formula, symmetry, measured, theory, atomic volume [Å^3/atom]
Sr5Si3F, I4/mcm, -, r2SCAN meta-GGA, 28.5
Hf5TiC5, C2/m, -, r2SCAN meta-GGA, 13.2
Nb4Pt5Sn5, I-4, -, r2SCAN meta-GGA, 21.6
YScNpO6, P-31c, -, r2SCAN+U, 13.8
LaCo2Ni3, Cmmm, -, r2SCAN meta-GGA, 14.4
C13H16N2S, P-1, -, r2SCAN+rVV10, 9.3
Li8La7Ge10, Cmmm, "volume = 21.44 Å³/atom (200 K, diffraction)", r2SCAN meta-GGA, 21.7
C7H6Cl4N2O2, Cc, "volume = 13.28 Å³/atom (295 K, diffraction)", r2SCAN+rVV10, 12.8
TaF5, C2/m, volume = 14.23 Å³/atom (diffraction), r2SCAN+rVV10, 13.2
La2Pt3Ga2, Cmcm, -, r2SCAN meta-GGA, 21.2
ScHfCu10, Pmmm, -, r2SCAN meta-GGA, 13.6
La2Y3Pt4, P21/c, -, r2SCAN meta-GGA, 24.6